DFT results

At the HSE06@PBE level, cinnabar-type mercuric selenide (biaxial ε_∥ = +1.5%, (10-10) plane) shows a calculated minimum direct band gap of 1.144 eV. Measurements on unstrained HgSe (F-43m) find a band gap of 0.0 eV (zero-gap material).

At the PBE0@PBE level, BaCa2Sn3O9 (#123) (in the BaSr2Sn3O9 lattice) shows a calculated minimum direct band gap of 4.404 eV.

At the HSEsol level, Ta3VS10 (#6) shows a calculated minimum direct band gap of 1.690 eV.

According to DFT (PBE), HfSiO4 (C2) (at 3 GPa) has a calculated minimum direct band gap of 5.395 eV.

According to r2SCAN meta-GGA, InGa7PAs7 (#8) has a calculated minimum direct band gap of 0.463 eV.

According to HSE06 hybrid DFT, SiGe3 (#187) has a calculated minimum direct band gap of 0.870 eV.

At the GLLB-SC level, RuO4 (ruthenium(VIII) oxide) (#15) (uniaxial strain ∥ [001]: +1.6%) shows a calculated minimum direct band gap of 3.912 eV.

At the WC level, Cs2LiScCl6 (#225) (under 4 GPa pressure) shows a calculated minimum direct band gap of 3.789 eV.

At the mBJ level, ZnSnO2 (#129) shows a calculated minimum direct band gap of 1.465 eV.

According to HSE06 hybrid DFT, 2H-indium(III) arsenide has a calculated minimum direct band gap of 0.261 eV. Experimentally, InAs (wurtzite, P63mc) has a band gap of 0.48 eV (nanostructure, 10 K, polarized photocurrent spectroscopy).

At the GLLB-SC level, WHfSi2O8 (#44) (biaxial ε_∥ = +1%, (001) plane) shows a calculated minimum direct band gap of 1.311 eV.

According to DFT-LDA, KLaZr2O6 (#121) (under 4.5 GPa pressure) has a calculated minimum direct band gap of 3.927 eV.

At the WC level, wurtzite-stannite copper zinc tin sulfide (remark: doubtful: the gap is so narrow that the bands may be crossed or inverted) shows a calculated minimum direct band gap of 0.041 eV.

At the HSE06@PBE level, GeSi3O8 (#71) (biaxial ε_∥ = +1.5%, (001) plane) shows a calculated minimum direct band gap of 5.525 eV.

According to rSCAN, In5P2As3 (Imm2) has a calculated minimum direct band gap of 0.347 eV. In the lab, In5P2As3 (alloy, F-43m) shows a band gap of 0.79 eV (film, 77 K, photoluminescence).

At the HSE06@PBE level, InAlO3 (#155) (biaxial ε_∥ = +0.8%, (11-20) plane) shows a calculated minimum direct band gap of 4.418 eV.

According to DFT-LDA, bulk Janus 3R-MoSSe has a calculated minimum direct band gap of 1.726 eV.

At the HSE06@PBE level, MgCdZn2O4 (#156) shows a calculated minimum direct band gap of 1.820 eV.

At the HSE06 hybrid DFT level, Al3B5N8 (#38) (under 4 GPa pressure) shows a calculated minimum direct band gap of 4.123 eV.

At the rev-vdW-DF2 level, HgTe (P3221) (at 0.5 GPa) shows a calculated minimum direct band gap of 0.575 eV. When HgTe (F-43m) at ambient pressure is measured, the band gap is 0.0 eV (300 K).

At the GW (G₀W₀@PBE) level, Mg3ZnO4 (Cmmm) (-2.4% uniaxial strain along [010]) shows a calculated minimum direct band gap of 5.374 eV.

At the DFT (PBE) level, Ge3Si2 (#160) (biaxial ε_∥ = -1.5%, (100) plane) shows a calculated minimum direct band gap of 0.485 eV.

At the GW (G₀W₀@PBE) level, SnHfO4 (#65) shows a calculated minimum direct band gap of 3.979 eV.

At the HSE06@PBE level, In2S3 (indium sulphide) (#166) shows a calculated minimum direct band gap of 1.718 eV. Experiment gives In2S3 (β, I41/amd) a smallest direct gap of 2.03 eV (300 K, optical).